DFT results

When PbBeZn2S4 (P3m1) is calculated with r2SCAN, the calculated band gap is 0.90 eV. When Sr3CaRu4P4 (I4mm) is calculated with PET-OMat-S (machine-learned potential), the formation energy is -0.85 eV/atom. We ran r2SCAN+D4 on Rb2SCl6 (Fm-3m) (+1% uniaxial strain along [111]) (remark: without LO-TO splitting) and found that its highest zone-center phonon is 344 cm-1. We ran PET-OMAD-S (machine-learned potential) on TaW2B6 (R-3m) (-1% uniaxial strain along [11-20]) and found that its energy relative to the unstrained cell is 1.248 meV/atom and its uniaxial stress, positive in tension is -4.538 GPa. We ran r2SCAN on Hf2MoFe (Fm-3m) (remark: without LO-TO splitting) and found that its highest zone-center phonon is 190 cm-1. When GaAl2Sb3 (C222) is calculated with r2SCAN, the volume is 29.3 Å³/atom. When beta-ruthenium tetraphosphide (P-1) is calculated with r2SCAN+D3(BJ)-ATM, the volume is 15.5 Å³/atom. In the lab, it shows a volume of 15.44 Å³/atom (diffraction). We ran HSE06 on HfTaPt10 (C2/m) and found that its calculated band gap is 0.00 eV. We ran r2SCAN on LiNaMoS4 (I-4) and found that its hole mass (harmonic mean over directions) is 2.018 m_e. When TaZnRhAl (F-43m) is calculated with r2SCAN, the volume is 14.9 Å³/atom. When scandium tantalate (Cmmm) is calculated with HSE06 (remark: without LO-TO splitting), the highest zone-center phonon is 835 cm-1. We ran r2SCAN on WPtNi (P4/nmm) and found that its magnetic moment is 0.29 μB/atom. When IrSi2 (I4/mcm) is calculated with PBEsol, the density of states within about 0.2 eV of the Fermi level is 0.288 states/eV per atom, the shear modulus (Hill average) is 83.01 GPa, the Young's modulus (Hill average) is 220.7 GPa, the elastic constant C11 is 389.4 GPa, the elastic constant C12 is 140.9 GPa and the elastic constant C13 is 111.2 GPa. We ran r2SCAN on Ag2BiGaS4 (I-4) (in the Ag2BiGaSe4 lattice) and found that its static dielectric constant is 15.1. When SrCdIn (C2/m) is calculated with HSE06, the calculated band gap is 0.00 eV. We ran PBEsol on Y3TaS7 (Cmcm) and found that its volume is 22.4 Å³/atom. We ran PBEsol on LaRuBN (P4/nmm) and found that its volume is 13.7 Å³/atom. When YInAl2N4 (I-4) is calculated with PBEsol (remark: doubtful), the hole mass (harmonic mean over directions) is 1.341 m_e. We ran r2SCAN on Ni6In2N (Fm-3m) (remark: doubtful: the average over energy may be far from the value at the Fermi level itself, and can even change the other way) and found that its density of states within about 0.2 eV of the Fermi level is 0.581 states/eV per atom. When ScIn2N3 (P-3m1) is calculated with PBEsol, the volume is 12.1 Å³/atom. When Ba2AgCuAl6 (R-3m) is calculated with HISS, the volume is 23.7 Å³/atom. We ran HSE06 on lanthanum tantalate (Cmc21) (-3% (100) biaxial strain) and found that its lattice constant a is 4.000 Å, its lattice constant b is 14.35 Å, its lattice constant c is 5.467 Å, its density is 8.122 g/cm³, its mean distance to the nearest neighbour is 2.001 Å and its shortest distance from La to its first shell of neighbours is 2.341 Å. When LaTaO4 (Cmc21) is measured, a = 3.946, b = 14.706, c = 5.664 Å (diffraction, on the paper's own axes). When B2 PdAl is calculated with HSE06 (remark: without LO-TO splitting), the highest zone-center phonon is 229 cm-1. When tungsten dinitride (P-6m2) (+2.4% (10-10) biaxial strain) is calculated with LDA, the calculated smallest direct gap is 1.187 eV.